Comparing methods with experiment: volume

Th(SO4)(OH)2 (Pnma). Calculations give 12.67 Å³/atom with r2SCAN. Experiment gives 12.45 Å³/atom (100 K, diffraction).

cubic Y2O3 (Ia-3). Calculations give 14.84 Å³/atom with HSE06, 14.84 Å³/atom with PBE0 and 15.14 Å³/atom with PBE. Experiment gives 14.91 Å³/atom (diffraction) and 14.81 Å³/atom (diffraction).

carlinite (Tl2S). Calculations give 28.27 Å³/atom with PBEsol, 30.61 Å³/atom with r2SCAN and 32.06 Å³/atom with PBE0. Experiment gives 28.71 Å³/atom (diffraction) and 28.91 Å³/atom (diffraction).

natalyite (NaVSi2O6). Calculations give 10.71 Å³/atom with PBE0, 10.72 Å³/atom with HSE06 and 10.67 Å³/atom with r2SCAN. Measurements give 10.67 Å³/atom (diffraction).

Pb2O(SO4) (C2/m). Calculations give 15.72 Å³/atom with r2SCAN, 16.64 Å³/atom with PBE and 15.55 Å³/atom with r²SCAN0. Experiment gives 15.39 Å³/atom (diffraction) and 15.61 Å³/atom (diffraction).

RbCN3H4 (Pnma). Calculations give 9.86 Å³/atom with r²SCAN+rVV10. In the lab it is 10.13 Å³/atom (10 K, diffraction).

cubic NaClO4 (F-43m). Calculations give 17.13 Å³/atom with PBE, 16.15 Å³/atom with PBEsol and 15.9 Å³/atom with r2SCAN. In the lab it is 15.88 Å³/atom (diffraction).

Rb2FeF5 (Pnma). Calculations give 16.42 Å³/atom with r²SCAN+U. Experiment gives 16.48 Å³/atom (diffraction).

C12H14CoF2N2O8 (C2/m). Calculations give 9.11 Å³/atom with r²SCAN+rVV10. In the lab it is 9.67 Å³/atom (293 K, diffraction).

KAuTe (P63/mmc). Calculations give 30.7 Å³/atom with PBEsol, 28.91 Å³/atom with LDA and 31.37 Å³/atom with r2SCAN. Measurements give 30.36 Å³/atom (diffraction).

monoclinic CuNb2O6. Calculations give 11.49 Å³/atom with HSE06, 11.42 Å³/atom with r2SCAN and 11.43 Å³/atom with r²SCAN+U. In the lab it is 11.35 Å³/atom (diffraction).

C4H8Cl2N8Zn (P21/c). Calculations give 11.34 Å³/atom with r²SCAN+rVV10, 11.59 Å³/atom with rVV10 and 11.75 Å³/atom with PET-OMat-S+D3(BJ) (machine-learned potential). In the lab it is 12.12 Å³/atom (293 K, diffraction).

CH8N3O3P (P21). Calculations give 8.89 Å³/atom with r²SCAN+rVV10. Measurements give 9.54 Å³/atom (293 K, diffraction).

C6H6CoNO3P (P-1). Calculations give 9.78 Å³/atom with r²SCAN+rVV10. Experiment gives 10.25 Å³/atom (180 K, diffraction).

C2H10Cl2N2O (P21/c). Calculations give 9.12 Å³/atom with r²SCAN+rVV10. Experiment gives 9.26 Å³/atom (150 K, diffraction).

C10H9ClO2 (P-1). Calculations give 9.7 Å³/atom with r²SCAN+rVV10. Experiment gives 10.59 Å³/atom (296 K, diffraction).